Computed values

| Compound | Symmetry | System | Method | Result | experiment |
|---|---|---|---|---|---|
| ordered Cd₀.₅Zn₀.₅S₀.₇₅Se₀.₂₅ | P3m1 | under biaxial strain of +1.5% in the (0001) plane | MACE-MPA-0 (machine-learned potential) | lowest optical phonon at the zone centre (negative if imaginary) 19.52 cm⁻¹ | - |
| spinel Y2CdS4 | Fd-3m | +3% biaxial strain in the (001) plane | DFT-PBEsol | lowest optical phonon at the zone centre (negative if imaginary) 50.85 cm⁻¹ | - |
| Al₃AsSb₂ | Imm2 | under biaxial strain of +1.6% in the (001) plane | PET-OMat-S (machine-learned potential) | lowest optical phonon at the zone centre (negative if imaginary) 67.10 cm⁻¹ | - |
| Ge4S5TeSe2 | Cm | - | PET-MAD-S 1.6 (machine-learned potential) | lowest optical phonon at the zone centre (negative if imaginary) 67.26 cm⁻¹ | - |
| ScPb2BiO6 | Fm-3m | - | DFT-PBE | lowest optical phonon at the zone centre (negative if imaginary) -169.8 cm⁻¹ | - |
| cubic Laves phase Au₂Pb | - | - | DFT (r2SCAN) | lowest optical phonon at the zone centre (negative if imaginary) -25.26 cm⁻¹ | - |
| YOBiS₂ | P4/nmm | - | r2SCAN+D3(BJ) | lowest optical phonon at the zone centre (negative if imaginary) 30.28 cm⁻¹ | - |
| K₅AgS₃ | P-62m | - | r2SCAN+rVV10 | lowest optical phonon at the zone centre (negative if imaginary) -30.58 cm⁻¹ | - |
| Al₆N₅P | P3m1 | - | DFT-PBEsol | lowest optical phonon at the zone centre (negative if imaginary) 71.15 cm⁻¹ | - |
| germanium monosulfide | - | two-dimensional crystal, in-plane strain: -0.5%, biaxial | DFT-PBE | lowest optical phonon at the zone centre (negative if imaginary) 85.61 cm⁻¹ | - |
| TaNb3Sb4 | C2 | - | MACE-MPA-0 (machine-learned potential) | lowest optical phonon at the zone centre (negative if imaginary) 46.68 cm⁻¹ | - |
| lithium hydroxide | P4/nmm | uniaxial [110] strain of -2.4% | r2SCAN+D3(BJ) | lowest optical phonon at the zone centre (negative if imaginary) 290.3 cm⁻¹; mean electronic relative permittivity 2.250; long-wavelength refractive index (mean over directions) 1.500 | unstrained LiOH (P4/nmm): refractive index = 1.464 (at 589 nm) |
| Bi2Te2Se | - | sheet, +2.4% biaxial strain in its plane | DFT-PBE | lowest optical phonon at the zone centre (negative if imaginary) 33.36 cm⁻¹ | - |
| CoPt3Ni2 | P2/m | - | PET-OMat-S (machine-learned potential) | lowest optical phonon at the zone centre (negative if imaginary) 63.81 cm⁻¹ | - |
| Mg3Zn2O5 | R-3m | - | DFT-PBEsol | lowest optical phonon at the zone centre (negative if imaginary) 91.89 cm⁻¹ | - |
| Mg₂ZnO₃ | P-3m1 | uniaxial [0001] strain of -1.5% | PBEsol+D3(BJ) | lowest optical phonon at the zone centre (negative if imaginary) 153.9 cm⁻¹; mean electronic relative permittivity 3.740; long-wavelength refractive index (mean over directions) 1.934; birefringence (extraordinary less ordinary index) -0.031 | - |
| ordered InP₀.₄As₀.₄Sb₀.₂ | I-4m2 | - | GFN1-xTB (tight binding) | lowest optical phonon at the zone centre (negative if imaginary) -28.35 cm⁻¹ | - |
| wurtzite zinc sulfide | P6₃mc | under biaxial strain of -0.5% in the (0001) plane | DFT-PBE | lowest optical phonon at the zone centre (negative if imaginary) 67.51 cm⁻¹; mean electronic relative permittivity 5.845 | unstrained ZnS (phase not stated): electronic permittivity = 5.13 (single crystal, square of refractive index extrapolated to long wavelength, prism refraction) |
| CdSnS₂ | R3m | uniaxial ε_[1-100] = +1.5%, ε⊥ = 0 | PBE+D3(BJ) | lowest optical phonon at the zone centre (negative if imaginary) 34.27 cm⁻¹ | - |
| GeSi2O6 | C2 | - | DFT (r2SCAN) | lowest optical phonon at the zone centre (negative if imaginary) 126.9 cm⁻¹ | - |
| SrPbTiSnO₆ | Pmmm | - | MACE-MPA-0 (machine-learned potential) | lowest optical phonon at the zone centre (negative if imaginary) -227.1 cm⁻¹ | - |
| HfZr₂SiO₈ | Cmm2 | - | MACE-MPA-0 (machine-learned potential) | lowest optical phonon at the zone centre (negative if imaginary) 44.37 cm⁻¹ | - |
| ordered CsCaCl₂.₅Br₀.₅ | Cmmm | - | rev-vdW-DF2 | lowest optical phonon at the zone centre (negative if imaginary) 13.92 cm⁻¹ | - |
| SrLa₂Hf₃O₉ | P-3m1 | - | SevenNet-0 (machine-learned potential) | lowest optical phonon at the zone centre (negative if imaginary) -154.1 cm⁻¹ | - |
| CdSnO2 | P4mm | at 1 GPa | r2SCAN+D3(BJ) | lowest optical phonon at the zone centre (negative if imaginary) 115.2 cm⁻¹ | - |
| LiBaP | P-62m | under biaxial strain of +1.6% in the (0001) plane | DFT-PBEsol | lowest optical phonon at the zone centre (negative if imaginary) 66.63 cm⁻¹ | - |
| K2NiF4-type barium orthostannate | - | under biaxial strain of -2.4% in the (001) plane | rigid-ion Morse (force field) | lowest optical phonon at the zone centre (negative if imaginary) 89.20 cm⁻¹ | - |
| PbMgSSe | Pmm2 | - | PET-MAD-S 1.6 (machine-learned potential) | lowest optical phonon at the zone centre (negative if imaginary) 62.52 cm⁻¹ | - |
| CaMg₇Ge₄ | P-43m | - | DFT-PBE | lowest optical phonon at the zone centre (negative if imaginary) 105.0 cm⁻¹ | - |
| molybdenum phosphide | P-6m2 | under biaxial strain of -3% in the (10-10) plane | PET-OMAD-S (machine-learned potential) | lowest optical phonon at the zone centre (negative if imaginary) 422.6 cm⁻¹ | - |
| LuGa₂AlO₆ | R3 | - | MACE-MPA-0+D3(BJ) (machine-learned potential) | lowest optical phonon at the zone centre (negative if imaginary) 140.8 cm⁻¹ | - |
| ordered InSe₀.₅S₀.₅ | P3m1 | under 1.5 GPa pressure | PET-OMAD-S+D3(BJ) (machine-learned potential) | lowest optical phonon at the zone centre (negative if imaginary) 30.18 cm⁻¹ | - |